We ran PET-OMat-S (machine-learned potential) on intermetallic Mn2Ir4InAl [P4/mmm, tetragonal] and found that its G_VRH is 90.17 GPa, its Young's modulus (Voigt–Reuss–Hill average) is 237.1 GPa, its C11 is 347.0 GPa, its C12 is 97.09 GPa, its C13 is 187.5 GPa and its C33 is 280.3 GPa. When intermetallic Ti3NbFe2 [P4/mmm, tetragonal] is calculated with HSE06, the enthalpy of formation is 0.04 eV/atom. We ran N12 on BeIn5O8 (beryllium indium oxide) [F-43m, cubic] and found that its enthalpy of formation is -1.49 eV/atom. We ran LDA on CSe2 [Pnma] and found that its theoretical minimum direct band gap is 1.647 eV. When AlTeF [P-1, triclinic] is calculated with vdW-DF (remark: doubtful: it includes the strain energy of another functional's geometry), the enthalpy of formation is -1.83 eV/atom. When TaNbO5 (tantalum niobium oxide) [Pm, monoclinic] (under biaxial strain of +2.4% in the (001) plane) is calculated with GW (G0W0@PBE), the theoretical band gap is 2.54 eV. When BaVAsO6 [P-31m, trigonal] is calculated with MS0, the electron effective mass is 1.66 m_e. When CdMg5SSe5 [P3m1, trigonal] is calculated with PET-MAD-S 1.6 (machine-learned potential), the C44 is 15.80 GPa, the Poisson's ratio (Voigt–Reuss–Hill average) is 0.340, the longitudinal sound velocity v_l (polycrystalline) is 4.566 km/s, the speed of sound (shear waves, polycrystal) is 2.246 km/s and the Debye temperature from elastic constants is 252.9 K. When NaBiTi2O6 [C2/m] is calculated with r2SCAN (remark: doubtful), the directional harmonic mean hole mass ⟨1/m_h*⟩⁻¹ is 1.577 m_e. When CaH2Se2 [P-3m1, trigonal] is calculated with HSE06+BSE, the ground-state direct-exciton binding energy is 0.704 eV and the BSE refractive index at 589 nm is 2.190. We ran BEEF-vdW on intermetallic Pt5Ru [Cmmm, orthorhombic] and found that its DOS within ~0.2 eV of E_F is 1.706 states/eV per atom. We ran r2SCAN on Ga4Al3PAs6 [R3m] (on the lattice of In4Al3PAs6) and found that its theoretical band gap is 0.53 eV. When Cd2Sn2STe3 [P4mm, tetragonal] is calculated with LDA (remark: doubtful: it includes the strain energy of another functional's geometry), the enthalpy of formation is -0.26 eV/atom. When Ag2ZrCl6 (silver zirconium chloride) [R-3, rhombohedral] is calculated with r²SCAN+D3(BJ), the G_VRH is 7.29 GPa, the Young's modulus (Voigt–Reuss–Hill average) is 19.82 GPa, the C11 is 33.30 GPa, the C12 is 21.24 GPa and the C13 is 16.83 GPa. We ran revPBE0 on RbFeO6I [P312, trigonal] and found that its theoretical band gap is 3.84 eV. As measured, C (diamond, Fd-3m) has a shear modulus of 532.6 GPa (single crystal, GHz-ultrasonic interferometry) and a Young's modulus of 1000 GPa (type IIa). We ran CHGNet 0.3.0 (machine-learned potential) on hexagonal diamond (C) and found that its G_VRH is 202.9 GPa, its Young's modulus (Voigt–Reuss–Hill average) is 508.4 GPa, its C11 is 640.9 GPa, its C12 is 234.4 GPa, its C13 is 136.6 GPa and its C33 is 788.5 GPa.